DFT results

formula  space group  case  lab value  theory  result
Pt2PdNiSi4  Pm  at 15 GPa  -  PBE  a-axis lattice constant 5.373 Å; b-axis length 3.457 Å; c-axis lattice parameter 5.808 Å; density ρ 10.28 g/cm3; mean nearest-neighbour (NN) spacing 2.350 Å; distance from platinum to the closest atom in its first coordination shell 2.339 Å
lithium manganese nitride Li2MnN2  #164  -  -  r2SCAN  largest on-site spin moment 2.679 μ_B
rubidium indium scandium fluoride Rb2InScF6  #225  -  -  PBEsol  E_f -3.0 eV atom⁻¹
NbMoO5  Amm2  -  -  PBE  average DOS within approximately ±0.2 eV of the Fermi level 0.257 states/eV per atom; near-EF spin polarization 25.50 %
Ti-Co-Cu compound TiCoCu2  #99  (001) plane strained biaxially by +1%  -  PBE  N(EF) 0.504 states/eV per atom; mean magnitude of the group velocity on the Fermi surface 3.285 10⁵ m/s; E_strain 1.516 meV per atom
Lu-V-In compound LuVIn  #42  (010) plane strained biaxially by +0.75%  -  PBEsol  volume per atom 21 Å^3/atom
tin oxide SnO2  #137  -  SnO2 (P42/mnm): volume = 11.97 Å³/atom (diffraction)  LDA  volume per atom 11 Å^3/atom
lead zirconium tin oxide Pb2ZrSnO6  #225  -  -  r2SCAN  calculated bandgap energy 3.0 eV